With GGA-PBEsol, we obtain for monoclinic SrO6Br2 (C2/c) (on the lattice of BaO6Br2) (remark: doubtful: two programs disagree under PBEsol) a mean electron mass of 1.43 electron masses.

With GGA-PBEsol, we obtain for tetragonal Mn3Ag2 (I4/mmm) (remark: doubtful) an elastic constant C13 of 90.44 GPa, an elastic constant C33 of 182.3 GPa, an elastic constant C44 of 66.57 GPa, a largest spin moment on one atom of 2.815 μB, a Poisson's ratio (Hill average) of 0.295 and a longitudinal speed of sound in a polycrystal of 4.749 km/s.

With GGA-PBEsol, we obtain for tetragonal MnCoCd2 (P4/mmm) (remark: doubtful) a magnetocrystalline anisotropy (positive for an easy axis) of -0.022 meV/atom.

Calculations on cubic BaNbS3 (Pm-3m) (+1% biaxial strain in the (001) plane) with GGA-PBEsol yield a volume of 22.7 Å³ per atom.

Calculations on LaMgPO (R-3m) with B3LYP yield a theoretical smallest direct gap of 3.601 eV.

With GGA-PBEsol, we obtain for cubic TiRu7 (Fm-3m) an energy of formation of -0.06 eV per atom.

Calculations on orthorhombic CaNiSi2 (Cmmm) with HSE yield a volume of 16.7 Å³ per atom.

Calculations on tetragonal TiNbPd8 (P4/m) with HISS yield a volume of 15.0 Å³ per atom.

With GGA-PBEsol, we obtain for triclinic strontium acetylide (P-1) (remark: without LO-TO splitting) a top optical phonon of 1859 cm⁻¹. As measured, SrC2 (I4/mmm) has a highest zone-centre phonon of 1847 cm⁻¹ (powder, Raman).

With MS-PBEl, we obtain for tetragonal InAlPAs (I4_1md) a density of states within about 0.2 eV of the Fermi level of 0.319 states/eV per atom.

Calculations on B5PAs2Sb2 (Imm2) with MS2 yield a theoretical smallest direct gap of 0.693 eV.

With r²SCAN, we obtain for monoclinic Al3In2P2Sb3 (Cm) a volume of 27.7 Å³ per atom.

Calculations on ilmenite cadmium metastannate (R-3) (at 6 GPa) with PET-OMat-S (machine-learned potential) yield a volume of 13.0 Å³ per atom.

With HSE, we obtain for orthorhombic Ni3GeSe4 (Amm2) (remark: doubtful: it includes the strain energy of another functional's geometry) an energy relative to the I-42m order of 26.20 meV/atom.

With GGA-PBEsol, we obtain for Rb2K2Pb2SnSi (Amm2) a density of states within about 0.2 eV of the Fermi level of 0.731 states/eV per atom.

Calculations on trigonal HfTiS2Se2 (P-3m1) (-1% biaxial strain in the (0001) plane) with rev-vdW-DF2 yield a volume of 21.3 Å³ per atom.